First-principles data

Crystal; Space group; Theory; Remark; Result; measured
Sr2LaCoO5; Fmmm; r²SCAN+U; -; "largest atomic moment 2.76 μB; magnetisation 0.00 T; lead of parallel spins over the best other order -7 meV per magnetic atom"; -
Mg2RuO4; P4122; r2SCAN; -; "largest atomic moment 1.22 μB; magnetisation 0.00 T; lead of parallel spins over the best other order -3 meV per magnetic atom"; -
WFeSi; Ama2; r2SCAN; -; "largest atomic moment 1.57 μB; magnetisation 0.00 T; size of the spin polarisation at Fermi level 0.00 %; lead of parallel spins over the best other order -8 meV per magnetic atom"; -
triclinic GaCoSr₂O₅; P1, triclinic; r²SCAN+U; -; largest atomic moment 2.82 μB; -
CuZn2O3; P42/mmc; r2SCAN; -; "largest atomic moment 0.62 μB; magnetisation 0.00 T; lead of parallel spins over the best other order -17 meV per magnetic atom"; -
tetragonal NbCu₂O₄F; P4/nmm, tetragonal; r2SCAN; -; "largest atomic moment 0.56 μB; magnetisation 0.00 T; lead of parallel spins over the best other order -85 meV per magnetic atom"; -
Ba2LuO3(O2); P21/c; HSE06; -; "largest atomic moment 0.32 μB; magnetisation 0.00 T; lead of parallel spins over the best other order -2 meV per magnetic atom"; -
triclinic Sc₂NiSbO₆; P-1, triclinic; r²SCAN+U+rVV10; -; "largest atomic moment 1.69 μB; magnetisation 0.00 T; lead of parallel spins over the best other order -0.8 meV per magnetic atom"; -
rhombohedral FeCu₃La₄O₁₂; R-3, rhombohedral; r²SCAN+U; -; "largest atomic moment 3.72 μB; magnetisation 0.15 T; lead of parallel spins over the best other order -216 meV per magnetic atom"; -
orthorhombic V₂IrO₆; Cmmm, orthorhombic; r2SCAN; -; "largest atomic moment 0.94 μB; magnetisation 0.14 T; size of the spin polarisation at Fermi level 70 %; lead of parallel spins over the best other order 7 meV per magnetic atom"; -
monoclinic iron(II) sulfide; P2/c, monoclinic; r2SCAN; -; "largest atomic moment 3.15 μB; magnetisation 0.00 T; size of the spin polarisation at Fermi level 0.00 %; lead of parallel spins over the best other order -152.5 meV per magnetic atom"; FeS (P-62c): ordered moment 3.21 μB (for Fe)
CoNi2Zn2P2S2; R-3m; r²SCAN+rVV10; the magnetic order is undecided; "largest atomic moment 0.92 μB; magnetisation 0.00 T; size of the spin polarisation at Fermi level 0.00 %; lead of parallel spins over the best other order -3 meV per magnetic atom"; -
trigonal MnMgCaN₂; P-3m1, trigonal; HSE06; -; "largest atomic moment 3.85 μB; magnetisation 0.00 T; lead of parallel spins over the best other order -433 meV per magnetic atom"; -
tetragonal Al₂₄MnTi₇; P4mm, tetragonal; r2SCAN; -; "largest atomic moment 3.34 μB; magnetisation 0.00 T; size of the spin polarisation at Fermi level 0.00 %; lead of parallel spins over the best other order -6 meV per magnetic atom"; -
triclinic TaSrSO₇; P-1, triclinic; r2SCAN; -; "largest atomic moment 0.61 μB; magnetisation 0.00 T; lead of parallel spins over the best other order -2 meV per magnetic atom"; -
trigonal TlV₄LiC₄₂S₈; P3, trigonal; PBEsol; the magnetic order is undecided; "largest atomic moment 0.72 μB; magnetisation 0.04 T; size of the spin polarisation at Fermi level 61 %; lead of parallel spins over the best other order 0.0 meV per magnetic atom"; -
tetragonal CuCr₂V; P4/nmm, tetragonal; r2SCAN; -; "largest atomic moment 2.53 μB; magnetisation 0.00 T; size of the spin polarisation at Fermi level 0.00 %"; -
trigonal FeZnBi₂Te₅; P-3m1, trigonal; HSE06+D3; the magnetic order is undecided; "largest atomic moment 3.54 μB; magnetisation 0.18 T"; -
rhombohedral MoRbO₂; R-3m, rhombohedral; r²SCAN+U; -; "largest atomic moment 1.79 μB; magnetisation 0.00 T; lead of parallel spins over the best other order -39 meV per magnetic atom"; -
tetragonal Al₈Fe₄Dy; I4/mmm, tetragonal; r2SCAN; 4f moments left out; "largest atomic moment 1.99 μB; magnetisation 0.43 T; size of the spin polarisation at Fermi level 46 %; lead of parallel spins over the best other order 5 meV per magnetic atom"; -
cubic TiHf; Pm-3m, cubic; PBEsol; -; "largest atomic moment 0.82 μB; magnetisation 0.00 T; size of the spin polarisation at Fermi level 0.00 %; lead of parallel spins over the best other order -9 meV per magnetic atom"; -
AcTiO3; Pm-3m; r2SCAN; -; "largest atomic moment 0.33 μB; magnetisation 0.00 T; size of the spin polarisation at Fermi level 0.00 %; lead of parallel spins over the best other order -8 meV per magnetic atom"; -
tetragonal Co₄Nb₅Ge; P4/mmm, tetragonal; r2SCAN; -; "largest atomic moment 1.81 μB; magnetisation 0.00 T; size of the spin polarisation at Fermi level 0.00 %; lead of parallel spins over the best other order -10 meV per magnetic atom"; -
monoclinic Cr₄ScLuSi₄; C2/m, monoclinic; r2SCAN; -; "largest atomic moment 2.71 μB; magnetisation 0.00 T; size of the spin polarisation at Fermi level 0.00 %"; -